We ran HSE06@PBE on an isolated sheet of InGaSe₂ (ε = +2% along the shortest lattice translation, zero transverse strain) (remark: doubtful) and found that its E_vac − E_CBM is 4.20 eV.
When Zn2SSe in R3m is calculated with Stillinger-Weber (force field), the V/N is 21.4 Å3/atom.
When CoNi₃Ge₂Si₂ in Pm (biaxially strained by +1% in the (001) plane) is calculated with rev-vdW-DF2, the density of electronic states g(E) within roughly 0.2 eV on either side of the Fermi level is 0.285 states/eV per atom.
When Bi₅AsSe₃Te₃ in P3m1 is calculated with SevenNet-0+D3(BJ) (machine-learned potential), the bulk modulus B0 is 48 GPa.
We ran DFT-LDA on WC-type WN and found that its density of electronic states g(E) within roughly 0.2 eV on either side of the Fermi level is 0.482 states/eV per atom and its mean magnitude of the group velocity on the Fermi surface is 7.378 10⁵ m/s.
When Sc₂TaNbO₈ in I4̄ (biaxially strained by -2% in the (001) plane) is calculated with DFT (PBEsol), the V/N is 10.4 Å3/atom.
When Pd₈Ge₃Si in P6̄m2 is calculated with MACE-MPA-0 (machine-learned potential) (remark: without LO-TO splitting), the highest-frequency Γ mode without LO–TO splitting is 253 1/cm.
When HfNbTi2O8 in Pmmm (-1% biaxial strain in the (100) plane) is calculated with MACE-MPA-0 (machine-learned potential), the V/N is 11.5 Å3/atom.
We ran DFT (PBEsol) on Mo₆TiPt in Pm3̄ and found that its density is 11.09 g/cm^3, its mean nearest-neighbour (NN) spacing is 2.536 Å, its cell length a is 4.968 Å and its mean bond length between the Ti site and its 12 nearest neighbours is 2.771 Å.
When 2H-SiC in P63mc (-1% uniaxial strain along [0001]) is calculated with PET-OMAD-S (machine-learned potential), the lowest optical phonon frequency at Γ (imaginary shown as negative) is 254.4 1/cm.
When HfTi₂V₃N₆ in C2/m (-2% uniaxial strain parallel to [001]) is calculated with GFN1-xTB (tight binding) (remark: doubtful: it relaxed to a cell whose proportions differ from the given one's by over 8%), the strain energy per atom is 2.472 meV per atom and the tension-positive uniaxial stress is -5.575 GPa.
When Co₅Cu₃ in P6̄m2 is calculated with EAM (force field) (remark: without LO-TO splitting), the highest-frequency Γ mode without LO–TO splitting is 309 1/cm.
When LaScO₃ in P3m1 is calculated with DFT-LDA, the electron effective mass is 0.95 m₀.
As measured, unstrained Zn3P2 (P42/nmc) has a volume of 18.59 Å³/atom (diffraction). When Zn₃P₂ in Ia3̄ (biaxially strained by +1% in the (001) plane) is calculated with DFT (PBE), the V/N is 19.0 Å3/atom.
When YScAl₂O₆ in P2₁/c is calculated with DFT (PBEsol), the V/N is 11.3 Å3/atom.
When TiTaO4 in Cmmm is calculated with WC, the net spin moment is 0.11 μB per atom.
We ran DFT (PBEsol) on Sc₃RuC₄ in Immm ((001)-plane biaxial strain: -3%, cell clamped out of plane) (remark: doubtful) and found that its strain energy per atom is 33.30 meV per atom.
We ran vdW-DF-cx on SrCaRu₂O₆ in P4/mmm and found that its largest local magnetic moment (spin contribution) is 0.885 μ_B.
We ran PBE+D3 on Sn₂CGe in Pmn2₁ and found that its density of electronic states g(E) within roughly 0.2 eV on either side of the Fermi level is 0.083 states/eV per atom.
As measured, HfO2 (P21/c) has a Debye temperature of 484 K (polycrystal, from elastic constants, from sonic-resonance elastic moduli). As measured, HfO2 (phase not stated) has a Poisson's ratio of 0.25 (bulk value). We ran SCAN on rutile HfO₂ and found that its elastic modulus C33 is 509.3 GPa, its elastic modulus C44 is 114.1 GPa, its VRH Poisson's ratio is 0.295, its polycrystalline P-wave velocity is 6.432 km/s, its polycrystalline transverse sound velocity is 3.469 km/s and its Debye characteristic temperature from elastic data is 500.1 K.
When Fe4Co3Pt in P4/mmm (+1% biaxial strain in the (100) plane) is calculated with DFT (PBE), the unit cell dimension c is 2.909 Å, the density is 10.09 g/cm^3, the mean nearest-neighbour (NN) spacing is 2.472 Å, the min. Pt–1NN distance is 2.605 Å, the d_max from Pt to its first coordination shell is 2.939 Å and the εzz (z normal to the (100) plane) is -1.488 %.
When MgY₄ScOs₂ in R3̄m is calculated with PET-OMat-S (machine-learned potential) (remark: without LO-TO splitting), the highest-frequency Γ mode without LO–TO splitting is 253 1/cm.
When BaZn₂Sn₂ in P4/nmm (biaxially strained by +1% in the (001) plane) is calculated with DFT (PBEsol), the strain energy per atom is 0.767 meV per atom and the average of the two in-plane principal stresses (tension taken as positive) is 0.762 GPa.
When LiNbO3 (R3c) is measured, the band gap is 4.0 eV (approximate value). We ran HSE06@PBE on LiNbO₃ in R3m and found that its calculated bandgap energy is 4.57 eV.
When Mn₃FeGe₂O₈ in Imma is calculated with r2SCAN meta-GGA, the largest local magnetic moment (spin contribution) is 4.540 μ_B.
We ran DFT-LDA on Mg₃Y₂As₄ in P4̄3m ((001)-plane biaxial strain: +1.5%, cell clamped out of plane) and found that its electron effective mass is 0.42 m₀.
When Fe₆GaSb in P6̄m2 (spin polarization neglected) is calculated with DFT (PBEsol), the density of electronic states g(E) within roughly 0.2 eV on either side of the Fermi level is 2.607 states/eV per atom.
We ran r2SCAN meta-GGA on PbAl₂HfO₆ in P4/mmm and found that its formation enthalpy is -2.79 eV/atom.
When an isolated sheet of Ga₄Te₂SeS (uniaxial strain of -1% parallel to the shortest primitive vector) is calculated with DFT (PBEsol), the calculated smallest direct gap is 1.443 eV.
When Fe2Al in Cmmm is calculated with DFT (PBEsol), the V/N is 11.8 Å3/atom.
When cubic perovskite CaHfO₃ in Pm3̄m (at 6 gigapascals) is calculated with DFT (PBE), the calculated smallest direct gap is 4.000 eV.
When a sheet of WSeTe (+2.4% biaxial strain in its plane) is calculated with r2SCAN meta-GGA, the lowest optical phonon frequency at Γ (imaginary shown as negative) is 138.2 1/cm.